Calculations on BaCuSb2Sr (space group Cmc21, no. 36) with hybrid DFT (HSE06) yield a theoretical band gap of 0.00 eV.
With PET-OMat-S (machine-learned potential), we obtain for Ca2CdP2 (space group P3m1, no. 156) a bulk modulus of 47 GPa.
With DFT (r2SCAN), we obtain for Mo2Ti2V (space group R-3m, no. 166) a resistivity times mean free path, ρλ (along c) of 7.566 10⁻¹⁶ Ω m².
Calculations on AgNi3Ru2 (space group P4/mmm, no. 123) with r2SCAN-L yield a formation energy of 0.19 eV per atom.
Calculations on ordered W0.75Mo0.25S0.5Se1.5 (space group P3m1, no. 156) (-0.75% biaxial strain in the (0001) plane) with optPBE-vdW yield a theoretical smallest direct gap of 0.728 eV.
With rVV10, we obtain for S2Se3TeTi3 (space group P1, no. 1) a bulk modulus of 35 GPa.
Calculations on Ag2GeTe2S (space group Cmc21) (at 2 GPa) with GAM (remark: without LO-TO splitting) yield a highest zone-center phonon frequency of 309 cm⁻¹.
With hybrid DFT (HSE06), we obtain for A15 IrV3 (space group Pm-3n, no. 223) (+1.5% uniaxial strain along [001]) (remark: without LO-TO splitting) a highest zone-center phonon frequency of 327 cm⁻¹.
Calculations on TeZn (space group P42/mnm, no. 136) with hybrid DFT (HSE06) yield a theoretical smallest direct gap of 2.338 eV. In experiments on TeZn (zinc blende, F-43m), the band gap is 2.25 eV.
Calculations on Ba2MgSe3 (space group Immm, no. 71) with hybrid DFT (HSE06) (remark: doubtful: two programs disagree under PBEsol) yield a theoretical band gap of 2.79 eV.
Calculations on In6N8SnZn (space group P-42m, no. 111) with DFT (PBEsol) yield a lowest optical phonon at the zone centre (negative if imaginary) of 88.37 cm⁻¹.
Calculations on SiC (space group Imm2) (+1.5% biaxial strain in the (010) plane) with DFT (PBEsol) yield a lattice constant a of 3.131 Å, a lattice constant b of 9.298 Å, a lattice constant c of 4.569 Å, a density of 3.004 g/cm³, a mean distance to the nearest neighbour of 1.762 Å and a shortest distance from Si to its first shell of neighbours of 1.924 Å. When unstrained SiC (4H, P63mc) is measured, the density is 3.239 g/cm³ (298 K, from lattice parameters).
With DFT (PBEsol), we obtain for PdRh2Ru (space group P4/mmm, no. 123) a lowest optical phonon at the zone centre (negative if imaginary) of 122.1 cm⁻¹, a resistivity from phonons at 300 K (in the basal plane) of 7.720 μΩ cm, a resistivity from phonons at 300 K (along c) of 11.29 μΩ cm, an electron-phonon coupling constant λ of 0.410 and an electrons' mean free path at 300 K of 6.814 nm.
Calculations on MnRuPdAl (space group F-43m) with PET-OMat-S (machine-learned potential) (remark: not the ground state) yield a bulk modulus of 176 GPa.
Calculations on orthorhombic BaSi2 (space group Pnma, no. 62) (-3% uniaxial strain along [010]) with DFT (PBEsol) (remark: without LO-TO splitting) yield a highest zone-center phonon frequency of 488 cm⁻¹. When BaSi2 (orthorhombic, Pnma) is measured, the highest zone-centre phonon is 486 cm⁻¹ (film, Raman microscopy).
Calculations on Al7As4P3 (space group R3m, no. 160) with hybrid DFT (HSE06) (remark: doubtful: it includes the strain energy of another functional's geometry) yield a formation energy of -0.67 eV per atom.